crystal  space group  system  theory  remark  result  experiment
Co$_{7}$Mo$_{3}$Nb$_{2}$W  R3m, #160  -  SevenNet-l3i5 (machine-learned potential)  without LO-TO splitting  highest Γ-point phonon frequency 387 1/cm  -
Si$_{6}$Sr$_{5}$W$_{5}$  Cm, #8  -  GGA-PBEsol  -  average W-site bond length (first coordination sphere) 2.661 Å  -
SrHF (strontium hydride fluoride)  F$\bar{4}$3m, #216  -  GGA-PBEsol  -  lowest optical phonon frequency at Γ (imaginary shown as negative) 221.7 1/cm; orientationally averaged electronic relative permittivity ε$_{r}$,∞ 2.827  -
ReTa  P4/nmm, #129  -  optB88-vdW  -  near-Fermi-level density of states (DOS, window half-width ≈ 0.2 eV) 0.661 states/eV per atom; Fermi velocity averaged over the Fermi surface 3.729 10⁵ m/s  -
GaInS$_{2}$  -  2D slab  GGA-PBEsol  -  cell length a 3.701 Å; average nearest-neighbor distance 2.433 Å; geometric thickness (center to center of the outermost atoms) 4.925 Å  -
Cd$_{2}$SSe  I2$_{1}$2$_{1}$2$_{1}$, #24  -1% biaxial strain in the (001) plane  r²SCAN  -  volume per atom 27 Å^3/atom  -
cassiterite (tin dioxide)  -  -0.8% biaxial strain in the (001) plane  revTPSS  -  harmonic mean of the directional hole effective masses 1.361 mₑ; strain energy E$_{s}$ 1.613 meV per atom; mean in-plane normal stress in the tension-positive convention -2.378 GPa  -
cubic potassium niobate  -  -2% biaxial strain in the (001) plane  GW (G₀W₀@LDA)  -  calculated energy gap 2.7 eV  -
AlBrLiP  R3m, #160  -  GGA-PBEsol  -  volume per atom 24 Å^3/atom  -
Heusler Cu$_{2}$InLa  -  -4.5% uniaxial strain along [111]  GGA-PBEsol  without LO-TO splitting  highest Γ-point phonon frequency 165 1/cm  -
AlLuO$_{6}$Sc$_{2}$  P$\bar{6}$m2, #187  -1.5% uniaxial strain along [0001]  GGA-PBEsol  -  calculated energy gap 3.5 eV  -
GeSi$_{3}$  C2/m, #12  at 4 GPa  MS2  -  calculated energy gap 0.9 eV  -
Ge$_{2}$Hg$_{3}$MgSe$_{8}$  C2, #5  -  PBEsol+D3(BJ)  -  average electron effective mass 0.06 mₑ  -
Br$_{2}$ClNi$_{2}$P  -  2D slab, +1.5% uniaxial strain in its plane, at right angles to a shortest lattice vector  RPBE  -  near-Fermi-level density of states (DOS, window half-width ≈ 0.2 eV) 0.415 states/eV per atom; spin polarization near E$_{F}$ 8.90 %; highest spin moment of any atom 0.867 μB; uniaxial membrane stress (negative in compression) 0.622 N/m  -
AlN (aluminum nitride)  -  +2.4% uniaxial strain along [0001]  PBE+D3(BJ)  -  volume per atom 11 Å^3/atom  unstrained AlN (P63mc): volume = 10.43 Å³/atom (diffraction)
HfZrS2Se2  -  sheet, +1% biaxial strain in its plane  GLLB-SC  -  calculated energy gap 1.8 eV  -
C$_{3}$Ta$_{2}$V  C2/m, #12  C2/m order  LDA  -  near-Fermi-level density of states (DOS, window half-width ≈ 0.4 eV) 0.423 states/eV per atom  -
Fe$_{5}$Pt  P$\bar{3}$m1, #164  on the lattice of PtCu5  GGA-PBEsol  -  net magnetic moment μ 2.2 μB/atom  -
10H-silicon carbide  P3m1, #156  +3.6% uniaxial strain along [1-100]  GGA-PBE  -  calculated lowest direct band-gap energy E$_{dir}$ 2.990 eV  unstrained SiC (cubic, F-43m): smallest direct gap = 6.0 eV (300 K)
NbO$_{10}$Ta$_{3}$  Pm, #6  -  GGA-PBE  -  volume per atom 14 Å^3/atom  -
Al$_{2}$PSb  P3m1, #156  -  GGA-PBEsol  -  volume per atom 25 Å^3/atom  -
MoS$_{2}$ (molybdenum disulfide)  -  2D slab  GGA-PBE  -  enthalpy of formation -0.8 eV atom⁻¹  -
MnRb$_{2}$Te$_{2}$  Ibam, #72  -  MACE-MPA-0 (machine-learned potential)  -  volume per atom 41 Å^3/atom  volume = 39.08 Å³/atom (diffraction)
Sc$_{2}$O$_{3}$ (scandium oxide)  C2/m, #12  on the lattice of In2O3  GGA-PBEsol  -  highest Γ-point phonon frequency of the simulation cell 595.8 1/cm  -
CuBiS2  Pnma  +1.2% biaxial strain in the (001) plane  GGA-PBE  -  calculated lowest direct band-gap energy E$_{dir}$ 0.569 eV  unstrained CuBiS2 (Pnma): band gap = 1.65 eV
AlGa$_{2}$In$_{2}$N$_{6}$Sc  Cm, #8  -  LDA  -  harmonic mean of the directional hole effective masses 1.145 mₑ  -
NiPdSi  P$\bar{6}$2m, #189  -  r2SCAN+rVV10  doubtful: it includes the strain energy of another functional's geometry  enthalpy of formation -0.6 eV atom⁻¹  -
Pb2HfTiO6  R3m  +1% biaxial strain in the (11-20) plane  GLLB-SC  -  harmonic mean of the directional hole effective masses 0.729 mₑ  -
CdS$_{2}$Zn  P3m1, #156  on the lattice of CdZnSe2  HSE06@PBE  -  calculated energy gap 2.0 eV  -
BrClCs$_{2}$  P4mm, #99  -  LDA  -  volume per atom 32 Å^3/atom  -
Hg4GaVO8  F222  -  PBE+D3(BJ)  doubtful: the differences between the cells may be largely numerical noise or rounding  average electron effective mass 0.42 mₑ  -
MoN$_{3}$Zr$_{2}$  Immm, #71  -  MACE-MPA-0 (machine-learned potential)  without LO-TO splitting  highest Γ-point phonon frequency 455 1/cm  -